Computed values

In the lab, unstrained FeV (Pm-3m) shows a saturation moment per atom of 0.41 μB (saturation magnetisation). Calculations on B2 FeV (-0.5% biaxial strain parallel to (001)) with PBEsol yield a magnetic moment of 0.4 μB/atom.
With r2SCAN, we obtain for NbCu2KSe4 (space group Ama2, No. 40) (-1.6% biaxial strain parallel to (001)) (remark: doubtful) an electron effective mass of 1.48 m_e.
Calculations on WC-type VN (space group P-6m2) (at 9 GPa) with PBE yield a density of states at the Fermi level of 0.133 states/eV per atom.
With PBEsol, we obtain for InScBN3 (space group P3m1, No. 156) (remark: without LO-TO splitting) a highest zone-center phonon of 717 cm-1.
Calculations on Zn5CuO6 (space group P3m1, No. 156) with PBEsol yield a magnetic moment of 0.0 μB/atom.
Calculations on MoNb (space group Cmmm, No. 65) (-1.5% biaxial strain parallel to (100)) with PET-OMat-S (machine-learned potential) (remark: without LO-TO splitting) yield a highest zone-center phonon of 247 cm-1.
With PBEsol, we obtain for elpasolite InAgCs2Cl6 (uniaxial strain ε = +1% along [111]) a lowest optical phonon at the zone centre (negative if imaginary) of 33.57 cm⁻¹.
Calculations on ordered Ga0.5Al0.5Bi (space group P-4m2, No. 115) with r2SCAN yield a volume of 32 Å³/atom.
Calculations on Ti3ZrSi3Ge (space group Pm, No. 6) (+3.6% biaxial strain parallel to (001)) with PBEsol yield a volume of 16 Å³/atom.
Calculations on InPS3 (space group Immm, No. 71) with PBE (remark: doubtful) yield an electron effective mass of 0.87 m_e.
Measurements on BaSe (Fm-3m) at ambient pressure find a highest zone-centre phonon of 100 cm⁻¹ (infrared reflection TO mode). With PET-OMat-S (machine-learned potential), we obtain for rock-salt BaSe (space group Fm-3m) (at 1 GPa) (remark: without LO-TO splitting) a highest zone-center phonon of 105 cm-1.
With PBE0@PBE, we obtain for AlCa2AsO6 (space group Fm-3m, No. 225) (pressure: 6 GPa) a calculated band gap of 5.1 eV.
With PBEsol, we obtain for PtSe (space group P42/m, No. 84) a formation energy of -0.3 eV/atom.
With SevenNet-0 (machine-learned potential), we obtain for PbAgPtMn (space group P-43m, No. 215) a volume of 19 Å³/atom.
With PET-MAD-S 1.6 (machine-learned potential), we obtain for AlIn2P2As (space group P-3m1, No. 164) an elastic constant C44 of 50.19 GPa.
Calculations on NbAlO4 (space group Pnc2, No. 30) (-2.25% biaxial strain parallel to (100)) with PBE yield a lowest optical phonon at the zone centre (negative if imaginary) of 149.1 cm⁻¹.
With PBE, we obtain for PdGe (space group P63/mmc) (started as NiAs type) a density of 8.612 g/cm³, a mean distance to the nearest neighbour of 2.585 Å, a lattice constant a of 3.699 Å, a lattice constant c of 5.828 Å and a shortest distance from Pd to another atom of 2.585 Å.
With MACE-MPA-0 (machine-learned potential), we obtain for TiMoIr3Co3 (space group Pm) a formation energy of -0.3 eV/atom.
Calculations on Ga3Al3PSb5 (space group P3m1) with PET-OMAD-S (machine-learned potential) (remark: without LO-TO splitting) yield a highest zone-center phonon of 410 cm-1.
With PBEsol, we obtain for ordered GeS0.5Se0.5 (space group R-3m, No. 166) a lattice constant a of 3.856 Å, a lattice constant c of 18.86 Å, a density of 5.256 g/cm³ and a mean distance to the nearest neighbour of 2.706 Å.
With SevenNet-l3i5 (machine-learned potential), we obtain for Ti2ZrHfSi4 (space group Pm, No. 6) (+0.75% biaxial strain parallel to (010)) an energy relative to the unstrained cell of 1.300 meV/atom and a mean in-plane stress, positive in tension of 1.673 GPa.
Measurements on ZrTiO4 (Pbcn) find a formation enthalpy of -2024.1 kJ/mol (298 K). Calculations on ordered Zr0.5Ti0.5O2 (space group P-4m2, No. 115) with PBE yield a formation energy of -3.1 eV/atom.
Calculations on wurtzite MgO (at the lattice parameters of ZnO) with PBEsol yield a mean distance to the nearest neighbour of 1.966 Å and a mean distance from the Mg site to its 4 nearest neighbours of 1.972 Å.
In experiments on Bi2Pt (Pa-3), a = 6.68 Å (pyrite type) and the density is 13.526 g/cm³ (pyrite, 298 K). With PBEsol, we obtain for pyrite-type Bi2Pt a lattice constant a of 6.723 Å, a density of 13.40 g/cm³, a mean distance to the nearest neighbour of 2.777 Å and a shortest distance from Pt to another atom of 2.777 Å.
Calculations on AlIn4P3Sb2 (space group Cm, No. 8) with PET-OMat-S+D3(BJ) (machine-learned potential) yield a bulk modulus of 55 GPa.
Calculations on PtW (space group P4/mmm, No. 123) (uniaxial strain ε = -4.5% along [110]) with EAM (force field) yield a lowest optical phonon at the zone centre (negative if imaginary) of 72.46 cm⁻¹.
Calculations on ordered W0.25Mo0.75O3 (space group Pm, No. 6) with rev-vdW-DF2 yield an electron effective mass of 0.89 m_e.
With PBE+D3(BJ), we obtain for P2S3 (space group Pnma, No. 62) (at the lattice parameters of P2Se3) an electron effective mass of 0.37 m_e.
With GFN1-xTB (tight binding), we obtain for rocksalt TiN (uniaxially strained by +1% along [001], zero transverse strain) (remark: without LO-TO splitting) a highest zone-center phonon of 282 cm-1.
When unstrained GeO2 (rutile-type, P42/mnm) is measured, the highest zone-centre phonon is 873 cm⁻¹ (300 K, micro-Raman spectroscopy). Calculations on GeO2 (space group P6422, No. 181) (at the lattice parameters of TiO2) with rigid-ion Morse (force field) (remark: without LO-TO splitting) yield a highest zone-center phonon of 878 cm-1.
Calculations on AlGa3Ni2La2 (space group Amm2, No. 38) ((010) biaxial strain, ε_∥ = +3%, ε_⊥ = 0) with PBEsol yield a mean distance to the nearest neighbour of 2.672 Å, a shortest distance from La to its first shell of neighbours of 3.249 Å and a longest distance from La to its first shell of neighbours of 3.536 Å.
With PET-OMAD-S (machine-learned potential), we obtain for SnScLa (space group I4/mmm, No. 139) a formation energy of -0.7 eV/atom.